Computed values

When Mo₁₂Ir₂PtAl (space group Pmm2) is calculated with r2SCAN, the a-axis lattice constant is 4.958 Å, the b is 4.968 Å and the unit-cell parameter c is 9.951 Å. We ran HISS on a (101̄0)-oriented film of La₆GaSb₂ (≈15-Å-thick layer, indices in the ordered crystal's lattice basis) and found that its calculated electronic band gap is 0.00 eV. We ran PBEsol on a neutral Si vacancy (site 3 of 3) in VNi2Si3 (space group P-4m2) (24-atom cell, from the pure elements) and found that its formation energy E_f is 2.52 eV. When neutral V_Sb in a sheet of TiSbSe₄ (36-atom supercell) is calculated with HISS, the electron work function is 5.85 eV. When Mn_Li (12-fold site) in Li₈PtO₆ (space group R3̄) (12.5% Mn doping) is calculated with DD-r²SCANH, the calculated maximum bandgap in the neighbourhood of the Fermi energy is 4.574 eV, the calculated electronic gap between occupied and empty levels is 4.574 eV, the net spin magnetic moment per cell is 4 Bohr magnetons and the maximum local spin moment is 3.446 Bohr magnetons. When the WFe₅Al₄ (101) surface (space group P4/mmm) (11.3 Å slab) is calculated with BEEF-vdW, the electronic DOS in a window of about ±0.2 eV centered on the Fermi energy is 0.836 states/eV per atom, the electron spin polarization in an energy window around E_F is -30.58 % and the maximum local spin moment is 2.666 Bohr magnetons. We ran HSE06 on Ni3AgSn2Bi (space group Cm) and found that its electronic DOS in a window of about ±0.2 eV centered on the Fermi energy is 0.359 states/eV per atom. When a (110)-oriented film of VFe₂Pt₃ (approximately 8 Å in thickness, {110}-oriented in the parent tetragonal frame, manganese in place of the outermost iron) is calculated with PBEsol (remark: doubtful), the electronic DOS in a window of about ±0.2 eV centered on the Fermi energy is 0.903 states/eV per atom, the electron spin polarization in an energy window around E_F is -16.69 % and the maximum local spin moment is 4.001 Bohr magnetons. We ran PET-OMat-S (machine-learned potential) on CoNiGe (space group Pmc21) and found that its volume per atom is 11.7 Å^3/atom. We ran r²SCAN+SOC on the Mg₃Y₄Bi (112̄0) surface (space group R3̄m) (13.3 Å slab) and found that its electronic DOS in a window of about ±0.2 eV centered on the Fermi energy is 0.928 states/eV per atom. When the ditantalum silicide (100) surface (space group I4/mcm) (12.3 Å slab) is calculated with PBEsol, the electron work function is 3.96 eV. When the gold (0001) surface (space group R3̄m) (21.4 Å slab) is calculated with HSE06, the calculated electronic band gap is 0.00 eV. In experiments on bulk Au (Fm-3m), the band gap is 0 eV (a metal, no gap). When Mg_Zr in CdI2-type zirconium ditelluride (1 out of 9) is calculated with r²SCAN+rVV10, the a-axis lattice constant is 3.994 Å, the unit-cell parameter c is 6.692 Å, the average of the 6 shortest interatomic distances from the doping site is 2.937 Å and the lattice volume change on a per-atom basis is -0.251 %. When a neutral S vacancy in Al2S2Se (space group I41md) (40-atom cell) is calculated with HSE06, the calculated maximum bandgap in the neighbourhood of the Fermi energy is 2.880 eV and the calculated electronic gap between occupied and empty levels is 2.880 eV. When a neutral Ni vacancy (site 2 of 2) in RuNi3Si8 (space group Fmmm) (24-atom cell) is calculated with HSE06, the electronic DOS in a window of about ±0.4 eV centered on the Fermi energy is 0.191 states/eV per atom. When the HfCuSi₂ (100) surface (space group P4/nmm) (3.7 Å slab) is calculated with r2SCAN, the electronic DOS in a window of about ±0.2 eV centered on the Fermi energy is 0.324 states/eV per atom. We ran r2SCAN on Pd₄Pt₅ (space group I4/mmm) and found that its volume per atom is 15.1 Å^3/atom. We ran OFR2 on Zr2Ir2Cu2AlGa (space group P-4m2) and found that its electronic DOS in a window of about ±0.4 eV centered on the Fermi energy is 0.604 states/eV per atom. When Ti₂TaNbAl₁₂ (space group P4/mmm) is calculated with LDA, the ΔH_f is -0.41 eV per atom. We ran MVS on a vanadium substitutional on lanthanum in fergusonite lanthanum niobate (space group C2/c) (1 out of 4) and found that its net spin magnetic moment per cell is 2.001 Bohr magnetons and its maximum local spin moment is 1.810 Bohr magnetons. When 1T-platinum disulfide is calculated with rev-vdW-DF2, the volume per atom is 18.1 Å^3/atom. When it is measured, the volume is 18.26 Å³/atom (diffraction). We ran TM on Bi_Cu in stannite-type Cu₂HgGeS₄ (1 out of 8) (remark: doubtful: it includes the strain energy of another functional's geometry) and found that its substitution energy is 2.74 eV. When a neutral Cl-on-Mn antisite in Tl2MnCl2Br4 (space group I4/mmm) (36-atom cell) is calculated with PBEsol+DMFT, the largest local d moment surviving at long times in the paramagnet is 3.400 Bohr magnetons and the maximum equal-time d-shell moment is 3.602 Bohr magnetons. We ran rVV10 on Sn_Sb (site 2 of 3) in SbS (space group P3̄m1) (1 out of 24) (remark: doubtful) and found that its substitution energy is -0.44 eV. When TaCo₈ (space group I4/mmm) is calculated with EAM (force field), the lowest q = 0 optical phonon frequency ν_opt (minus sign if imaginary) is 130.3 cm-1. We ran HSE06 on Rh₂In₂Sn (space group P3̄m1) (remark: doubtful: it includes the strain energy of another functional's geometry) and found that its ΔH_f is -0.60 eV per atom. We ran LDA on Ta_Sn in rock-salt tin telluride (space group Fm3̄m) (1 out of 16) (remark: doubtful: the moment doesn't fit the electron count, so bands are partly filled on this k-mesh) and found that its net spin magnetic moment per cell is 2.086 Bohr magnetons and its maximum local spin moment is 1.791 Bohr magnetons. We ran PBEsol on the W₂MoCo₃ (110) surface (space group Pmm2) (8.5 Å slab) and found that its electron work function is 4.99 eV. We ran MACE-MPA-0 (machine-learned potential) on the (101) surface of Ti2Ge (space group I4/mcm) (7.8 Å film) and found that its E_surf is 1.67 J m-2. When NiPdTi₂ (space group Pm) is calculated with MACE-MPA-0 (machine-learned potential), the volume per atom is 14.7 Å^3/atom. When the Ni₂Se₃ (101̄1) surface (space group R3̄c) (7.5 Å slab) is calculated with LDA, the electronic DOS in a window of about ±0.2 eV centered on the Fermi energy is 0.726 states/eV per atom. We ran GAM on Li₂Cd₂Ti (space group P4/m) (remark: doubtful) and found that its volume per atom is 19.3 Å^3/atom.